When Sr3CoRhO6 (C2/c) is calculated with HSE06 hybrid DFT, the calculated smallest direct gap is 1.77 eV.

We ran HSE06 hybrid DFT on Mn2CrF6 (P42/mnm) and found that its calculated smallest direct gap is 3.24 eV.

We ran r2SCAN+rVV10 on C$_{18}$H$_{33}$N$_3$O$_5$ (P1) and found that its calculated smallest direct gap is 5.11 eV.

In experiments on LuVO4 (I41/amd), the band gap is 3.79 eV (normal-incidence reflectance maximum) and the band gap is 3.87 eV (luminescence excitation spectra). When scheelite-type LuVO4 (I41/a) is calculated with GW (G₀W₀@r2SCAN), the calculated smallest direct gap is 4.53 eV, the QP weight at the VBM is 0.74, the Z(CBM) is 0.74, the calculated E$_g$ (with SOC) is 4.52 eV and the calculated smallest direct gap including spin–orbit coupling (SOC) is 4.52 eV.

When KPbYBr$_6$ (P-31c) is calculated with HSE06 hybrid DFT, the calculated smallest direct gap is 5.13 eV, the calculated E$_g$ (with SOC) is 4.16 eV and the calculated smallest direct gap including spin–orbit coupling (SOC) is 4.18 eV.

When W$_3$MoTe$_6$Se$_2$ (P3m1) is calculated with HSE06 hybrid DFT, the calculated smallest direct gap is 0.60 eV, the calculated E$_g$ (with SOC) is 0.31 eV and the calculated smallest direct gap including spin–orbit coupling (SOC) is 0.31 eV.

We ran HSE06 hybrid DFT on Ca$_2$GdOsO$_6$ (C2/m) and found that its calculated smallest direct gap is 2.47 eV.

We ran GW (G₀W₀@r2SCAN) on AgBF$_4$ (Pnma) and found that its calculated smallest direct gap is 7.53 eV, its QP weight at the VBM is 0.83, its Z(CBM) is 0.88, its calculated E$_g$ (with SOC) is 7.41 eV and its calculated smallest direct gap including spin–orbit coupling (SOC) is 7.41 eV.